When Gd₂Rh₃Al (space group R-3m) is calculated with DFT-r2SCAN, the volume is 18 Å³/atom.
Experimentally, unstrained Cu3N (Pm-3m) has a volume of 13.87 Å³/atom (diffraction). We ran PET-OMAD-S+D3(BJ) (machine-learned potential) on Cu₃N (space group Pm-3m) (-0.8% equibiaxial strain in (110)) and found that its volume is 13 Å³/atom.
We ran DFT-PBEsol on YScGaN₃ (space group Imm2) (at a pressure of 2.5 GPa) and found that its volume is 12 Å³/atom.
Experiment gives unstrained HgS (F-43m) a volume of 25.05 Å³/atom (diffraction). When β-HgS (+1.5% equibiaxial strain in (001)) is calculated with MS1, the volume is 26 Å³/atom.